First-principles data

Calculations on orthorhombic Cs2VI3F (Immm) (+1% uniaxial strain along [010]) with PBEsol (remark: without LO-TO splitting) yield an ω_max(Γ) of 294 1/cm.
With r2SCAN, we obtain for tetragonal intermetallic Ca3Cu2Ga (P4/mmm) (remark: without LO-TO splitting) an ω_max(Γ) of 188 1/cm.
With SevenNet-0 (machine-learned potential), we obtain for full-Heusler Co2FeIn (remark: without LO-TO splitting) an ω_max(Γ) of 214 1/cm.
Calculations on MgI2 (R-3m) with LDA (remark: without LO-TO splitting) yield an ω_max(Γ) of 276 1/cm.
With PBEsol, we obtain for V3Cr (P4/mmm) (remark: without LO-TO splitting) an ω_max(Γ) of 302 1/cm.
With r2SCAN, we obtain for rock-salt MgSe (Fm-3m) (remark: without LO-TO splitting) an ω_max(Γ) of 183 1/cm.
Calculations on tetragonal intermetallic Zn2Cu (P4/nmm) with HISS (remark: without LO-TO splitting) yield an ω_max(Γ) of 210 1/cm.
With MACE-MPA-0 (machine-learned potential), we obtain for rhombohedral BSiSbN4 (R3) (remark: without LO-TO splitting) an ω_max(Γ) of 966 1/cm.
Calculations on tetragonal intermetallic Fe3CoNi2 (P4/mmm) with EAM (force field) (remark: without LO-TO splitting) yield an ω_max(Γ) of 297 1/cm.
Calculations on trigonal lanthanum yttrium sulfide La3YS6 (P3m1) with r2SCAN (remark: without LO-TO splitting) yield an ω_max(Γ) of 292 1/cm.
Calculations on rhombohedral ordered Cd0.625Hg0.375Se0.5Te0.5 (R3m) with Stillinger-Weber (force field) (remark: without LO-TO splitting) yield an ω_max(Γ) of 241 1/cm.
With PBEsol, we obtain for AgTaCl6 (R-3) (remark: without LO-TO splitting) an ω_max(Γ) of 372 1/cm.
With r2SCAN, we obtain for tetragonal intermetallic CaMgZn2Al (I-4m2) (+1.5% biaxial strain in the (001) plane, other dimensions held) (remark: without LO-TO splitting) an ω_max(Γ) of 257 1/cm.
With MACE-MPA-0 (machine-learned potential), we obtain for La4Pt4SbP3 (Imm2) (on the lattice of La4Pt4SbAs3) (remark: without LO-TO splitting) an ω_max(Γ) of 283 1/cm.
With PBEsol+D3(BJ), we obtain for GaAl3AsSb3 (P3m1) (+2.4% uniaxial strain along [0001]) (remark: without LO-TO splitting) an ω_max(Γ) of 349 1/cm.
Calculations on monoclinic ordered PbGe0.25Sn0.75 (P2) with HSE06 (remark: without LO-TO splitting) yield an ω_max(Γ) of 192 1/cm.
With LDA, we obtain for Sn2SiC (P3m1) (-1% uniaxial strain along [0001]) (remark: without LO-TO splitting) an ω_max(Γ) of 558 1/cm.
With PBEsol, we obtain for trigonal intermetallic CaMn2Bi2 (P-3m1) (remark: not the ground state; without LO-TO splitting) an ω_max(Γ) of 183 1/cm.
With r2SCAN, we obtain for tetragonal strontium zinc gallium silicide SrZn2GaSi (I4mm) (+2.4% uniaxial strain along [100], other dimensions held) (remark: without LO-TO splitting) an ω_max(Γ) of 305 1/cm.
Calculations on scheelite LaNbO4 (+1.6% biaxial strain in the (001) plane) with r2SCAN (remark: without LO-TO splitting) yield an ω_max(Γ) of 798 1/cm. Measurements on unstrained LaNbO4 (monoclinic fergusonite, C2/c) find a highest zone-centre phonon of 803.4 cm⁻¹ (powder, 300 K, Raman spectroscopy).
Calculations on trigonal intermetallic TiNbAu (P-3m1) with PET-OMAD-S (machine-learned potential) (remark: without LO-TO splitting) yield an ω_max(Γ) of 246 1/cm.
With LDA, we obtain for trigonal Cs2KAt3 (P-3m1) (remark: without LO-TO splitting) an ω_max(Γ) of 115 1/cm.
With PBEsol, we obtain for rhombohedral ordered Mg0.2Cd0.8Se0.4Te0.6 (R3m) (remark: without LO-TO splitting) an ω_max(Γ) of 272 1/cm.
With LDA, we obtain for monoclinic tin sulfide SnS2 (P21/c) (remark: without LO-TO splitting) an ω_max(Γ) of 373 1/cm. As measured, SnS2 (P-3m1) has a highest zone-centre phonon of 339 cm⁻¹ (single crystal, room-temperature far-infrared reflectivity).